Heusler SnAg2Li | DFT (PBE) | volume: 19 Å³/atom; vs experiment: volume = 17.90 Å³/atom (293 K, diffraction)
SrMnAs2 (P21/m) | DFT (r2SCAN) | energy of formation: -0.9 eV/atom
Cu3Mn3GeP2 (P-62m, No. 189) | DFT (r2SCAN) | volume: 14 Å³/atom
scandium iridium carbide Sc3IrC4 (Immm, No. 71) | DFT (PBE) | bulk modulus: 189 GPa
silicon dicarbodiimide (Si(CN2)2) (Pn-3m, No. 224) | DFT (r2SCAN) | density: 1.23 g/cm³ | cohesive energy: 5.79 eV/atom
CsNaZrF6 (Cmc21) | DFT (r2SCAN) | energy of formation: -3.7 eV/atom
monoclinic Cr5Te8 | DFT (PBE) | net moment: 1.1 μB/atom; vs experiment: CrTe1.6 (alloy, C2/m): saturation moment per atom = 0.9231 μB (saturation magnetization)
cesium silver molybdenum chloride Cs2AgMoCl6 (Fm-3m, No. 225) | DFT (r2SCAN) | volume: 28 Å³/atom